Compound; Space group; Case; Theory; Volume [Å³ per atom]; experimental value
Cs2AgAuTiS4; C222; pressurized to 1 GPa; WC; 25.9; -
Ca3BAsO3; P63/mmc; -; PBEsol; 16.6; -
CaScSe2; P4/mmm; -; MACE-MPA-0 (machine-learned potential); 23.2; -
Hf2TiN; Immm; -; r2SCAN; 16.2; -
CaZrSb2; Cm; -; SG4; 27.5; -
cubic HgTe; F-43m; -; Stillinger-Weber (force field); 33.7; volume 33.50 Å³/atom (diffraction)
BaSr2Mn2O8; R3m; -; PET-OMat-S (machine-learned potential); 15.0; -
Pd2In3; P-3m1; -; optB88-vdW; 20.6; -